{"compound": "Cu₂Cd(BO₃)₂", "space_group": "I-42m", "method": "r2SCAN+U", "formation energy [eV/atom]": -1.7}
{"compound": "ZnTaN₂", "space_group": "R3m", "method": "DFT (r2SCAN)", "formation energy [eV/atom]": -0.8}
{"compound": "AlSnN", "space_group": "P-3m1", "method": "r2SCAN+rVV10", "formation energy [eV/atom]": -0.6}
{"compound": "Sb2Se3", "space_group": "Cmce", "method": "SCAN", "formation energy [eV/atom]": -0.2, "experimental value": "Sb2Se3 (Pnma): formation enthalpy -127.9 kJ/mol (powder, 298.15 K, direct-synthesis block calorimetry)"}
{"compound": "La₂NbO₄", "space_group": "P4/n", "method": "DFT (r2SCAN)", "formation energy [eV/atom]": -3.2}
{"compound": "Bi2Mn4O9", "space_group": "C2/c", "method": "DFT (r2SCAN)", "formation energy [eV/atom]": -1.8}
{"compound": "Fe₃O₅", "space_group": "C2/c", "method": "r2SCAN+U", "formation energy [eV/atom]": -1.5}
{"compound": "rutile chromium(IV) oxide", "method": "r2SCAN+U", "formation energy [eV/atom]": -2.1, "experimental value": "formation enthalpy -599 kJ/mol (298 K, thermochemical tables)"}
{"compound": "metaboric acid", "space_group": "Cc", "method": "r2SCAN+rVV10", "formation energy [eV/atom]": -2.0, "experimental value": "HBO2 (phase not stated): formation enthalpy -794.25 kJ/mol (298.15 K)"}
{"compound": "TiRu₂P₃", "space_group": "P2₁/c", "system": "non-spin-polarized", "method": "r2SCAN+rVV10", "formation energy [eV/atom]": -0.8}
{"compound": "Zr₂SnS₆", "space_group": "C2/m", "method": "r2SCAN+rVV10", "formation energy [eV/atom]": -1.3}
{"compound": "NaAgCuAuS₂", "space_group": "P2/m", "method": "DFT (r2SCAN)", "formation energy [eV/atom]": -0.5}
{"compound": "Ni2MoS5", "space_group": "P21/m", "method": "r2SCAN+rVV10", "formation energy [eV/atom]": -0.6}
{"compound": "Cu₃RuO₅", "space_group": "P2/m", "method": "DFT (r2SCAN)", "formation energy [eV/atom]": -0.9}
{"compound": "Mn3Co2Ge5", "space_group": "Cmmm", "method": "DFT (r2SCAN)", "formation energy [eV/atom]": -0.1}
{"compound": "Mn₂Ni₃Si₃", "space_group": "P2₁/m", "method": "DFT (r2SCAN)", "formation energy [eV/atom]": -0.5}
{"compound": "ScFeRh₂", "space_group": "Fm-3m", "method": "DFT (r2SCAN)", "formation energy [eV/atom]": -0.6}
{"compound": "Li5Ni4N4", "space_group": "P-6m2", "method": "DFT (r2SCAN)", "formation energy [eV/atom]": -0.2}
{"compound": "Sr2SmMgN3", "space_group": "P21", "method": "DFT (r2SCAN)", "formation energy [eV/atom]": -1.0}
{"compound": "Mo4Ir5Ge", "space_group": "P21/c", "method": "DFT (r2SCAN)", "formation energy [eV/atom]": -0.3}
{"compound": "Zn₄BeO₅", "space_group": "R-3m", "method": "DFT (r2SCAN)", "formation energy [eV/atom]": -1.7}
{"compound": "dicopper oxide", "space_group": "Pn-3m", "method": "DFT (r2SCAN)", "formation energy [eV/atom]": -0.5, "experimental value": "formation enthalpy -168.6 kJ/mol, or -0.5825 eV/atom (cubic)"}
{"compound": "rubidium polyphosphate", "space_group": "C2/c", "method": "DFT (r2SCAN)", "formation energy [eV/atom]": -2.3, "experimental value": "RbPO3 (P21/c): formation enthalpy -1237 kJ/mol, or -2.565 eV/atom (298.15 K, National Bureau of Standards evaluation of decomposition pressures)"}
{"compound": "LaMnHfO₅", "space_group": "Pbam", "method": "r2SCAN+U", "formation energy [eV/atom]": -3.3}